* tetragonal TaCu2GdSr2O8 [I4/mcm, No. 140]: r2SCAN+U, with PBEsol+U's ε∞ highest phonon frequency at Γ with the non-analytical term correction 892 cm-1, static birefringence Δn(0) 3.02
* ScRu3Al2 [P-3m1]: Meep, on r2SCAN extinction ratio of the wire-grid polariser at a wavelength of 193 nm 17.4 dB, TM transmittance of the wire-grid polarizer at 193 nm 30 %
* rhombohedral Sn3As2Te2S4 [R-3m, No. 166]: HSE06 hybrid DFT theoretical minimum vertical gap between the valence and conduction bands 0.23 eV, theoretical Eg (with SOC) 0.19 eV
* cubic SrGeO3 [Pm-3m, No. 221]: HSE06 hybrid DFT theoretical minimum vertical gap between the valence and conduction bands 2.80 eV, theoretical Eg (with SOC) 2.08 eV, ρ 6.32 g cm⁻³, E_hull (compound itself excluded from the hull) 123 meV/atom; vs experiment: smallest direct gap = 3.5 eV (cubic perovskite), band gap = 2.7 eV (cubic perovskite); SrGeO3 (triclinic, P-1): density = 4.47 g/cm³ (direct density measurement)
* monoclinic CdCu2GeTe3S [Cm, No. 8]: r2SCAN+rVV10 ΔHf -0.3 eV per atom
* Y4Ga4O11 [P1]: r2SCAN meta-GGA magnetic moment per atom 0.0 Bohr magnetons per atom
* tetragonal Bi2Ca2Sr2O [I4/mmm, No. 139]: HSE06 hybrid DFT atomic volume 29 Å³ per atom
* rhombohedral MgBi2Te4 [R-3m, No. 166], temperature: 900, bands: hse06: Boltzmann transport at a constant relaxation time (r2SCAN's bands fitted to HSE06's, with spin-orbit coupling) undoped Seebeck coefficient at 900 K -68 μV K⁻¹
* tetragonal GaCuGeTe4 [I-4, No. 82]: r2SCAN meta-GGA phononic thermal conductivity κph parallel to the crystallographic a axis at 300 K from the BTE at the r2SCAN level 4.96 W m⁻¹ K⁻¹, κ_lat,b (300 K, BTE, r2SCAN) 4.96 W m⁻¹ K⁻¹, lattice contribution to the c-axis thermal conductivity at 300 K from Boltzmann transport theory at the r2SCAN level 4.91 W m⁻¹ K⁻¹, Λ50 at 300 K (phonon BTE, r2SCAN) 81.3 nm, isotopically pure average lattice thermal conductivity at 300 K (r2SCAN, BTE) 5.06 W m⁻¹ K⁻¹, proportion of heat-carrying phonon scattering due to four-phonon interactions in an r2SCAN BTE calculation at 300 K 8.1 %
* rhombohedral InZnAsTe [R3m, No. 160]: mBJ theoretical difference between the lowest direct gap and the fundamental band gap in mBJ 0.00 eV
* monoclinic In2Pd2Ba [P21/m, No. 11]: r2SCAN+rVV10 highest Γ-point phonon frequency without LO–TO splitting 172 cm-1, min. optical phonon freq. 39 cm-1, ν(Ba) for oscillation in unison with its own images 82.4 cm-1
* (11-23)-oriented hexagonal V3Ta2Si surface [P63/mmc, No. 194]: r2SCAN meta-GGA γ_surf 2.9 J/m²